Crystal & Space group & Case & Method & Result & experimental value \\
\hline
InGa$_2$Al$_2$N$_5$ & R3m, #160 & -1.5% uniaxial strain along [1-100] & PBEsol & mean electron mass 0.19 m_e & - \\
hexagonal diamond Si & - & - & CHGNet 0.3.0 (machine-learned potential) & transverse speed of sound in a polycrystal 4.522 km/s; elastic Debye temperature 548.8 K & Si (Fd-3m): transverse speed of sound 5.84 km/s (approximate, anisotropic), Debye temperature 625 K (approximate value) \\
AgH & P63mc & - & PBE & theoretical smallest direct gap 2.201 eV & - \\
CdHgS$_2$ & P3m1, #156 & - & PBEsol & theoretical band gap 0.16 eV & - \\
Cs$_2$ZrI$_6$ & Fm$\bar{3}$m, #225 & +0.8% biaxial strain in the (001) plane & PBEsol & volume 42.8 Å³/atom & - \\
BaSi & Cmcm, #63 & - & r2SCAN & density 4.344 g/cm³; mean distance to the nearest neighbour 2.957 Å; lattice constant a 5.069 Å; lattice constant b 12.02 Å; lattice constant c 4.150 Å; mean distance from the Ba site to its 7 nearest neighbours 3.465 Å & density 4.433 g/cm³ (X-ray), a = 5.028, b = 11.929, c = 4.131 Å (diffraction, on the paper's own axes) \\
WMoCo6 & P-6m2 & +1.6% biaxial strain in the (11-20) plane & r2SCAN & density of states within about 0.2 eV of the Fermi level 0.631 states/eV per atom; spin polarisation near the Fermi level -2.04 %; largest spin moment on one atom 1.072 μB & - \\
ZrSnS$_2$Se$_2$ & Cm, #8 & +1.2% biaxial strain in the (100) plane & r2SCAN+D3(BJ) & volume 25.1 Å³/atom & - \\